Calculated properties

- Cd2TeSe [R3m]: AMSET without the carriers' screening of phonons (r2SCAN's bands fitted to HSE06's, with spin-orbit coupling) fraction of electron scattering due to polar phonons in the pure crystal at 900 K 95 %, n-type power factor anisotropy at 900 K (AMSET, best-axis peak over worst-axis value at the same doping) 1.0, AMSET power factor at 900 K and optimal electron doping along the most favourable axis 4.9 μW/(cm K²), σ (AMSET, ne = 10¹⁹ cm⁻³, T = 900 K) 140 S/cm, electron drift mobility μ computed using AMSET at a carrier density of 10¹⁹ cm⁻³ and 900 K 87 cm² V⁻¹ s⁻¹
- monoclinic V3Sc2O8 [C2]: r²SCAN E_form -3.01 eV/atom
- trigonal Zn2MgP2 [P-3m1]: ensemble Monte Carlo (on r2SCAN's valleys corrected by HSE06) (remark: with couplings borrowed from higher states) percentage fall in electron velocity from its maximum on doubling the field 27 %, peak electron drift velocity 1.33 10⁷ cm/s, electric field to reach 90% of the maximum electron drift velocity 69 kV/cm, μe along the field (Monte Carlo) 280 cm² V⁻¹ s⁻¹, threshold field Eth for peak electron velocity 98 kV/cm, average energy per electron in an electric field of 100 kV/cm 0.267 eV
- monoclinic InCd2AgS4 [Cm]: G₀W₀@r2SCAN (with r2SCAN's spin-orbit coupling added) theoretical minimum direct band gap (G0W0+SOC) 1.30 eV, theoretical minimum direct gap minus fundamental gap from G0W0 with spin-orbit coupling 0.00 eV
- triclinic perovskite bismuth nickelate: r2SCAN+U largest atom-resolved magnetic moment 1.66 Bohr magnetons, magnetisation μ0M 0.00 T, magnetic energy difference ΔE = E_other − EFM (lowest-energy other order) -57 meV per magnetic atom; vs observed: ordered moment = 1.76 μB (for Ni, 5 K, neutron powder diffraction)
- trigonal PdSrTeO6 [P312]: r²SCAN largest principal value of the r2SCAN BTE lattice thermal conductivity tensor at room temperature 12.47 W/mK
- trigonal Pd2HgTe3 [P-3m1]: r2SCAN+rVV10 magnetization M 0.00 μB/atom
- cubic Cd3MgS4 [P-43m]: r²SCAN phononic thermal conductivity κph parallel to the crystallographic a axis at room temperature from the BTE at the r2SCAN level 8.85 W/mK, κ_lat,b (300 K, BTE, r2SCAN) 8.85 W/mK, c-axis lattice thermal conductivity at room temperature from the Boltzmann transport equation with r2SCAN 8.85 W/mK, phonon mean free path at 50% cumulative lattice thermal conductivity at room temperature (BTE, r2SCAN) 172.5 nm, isotropic average of the lattice thermal conductivity tensor at room temperature without isotopic disorder (phonon Boltzmann equation, r2SCAN meta-GGA) 9.16 W/mK, four-phonon scattering fraction for heat-carrying modes at room temperature from the Boltzmann transport equation with r2SCAN 24.2 %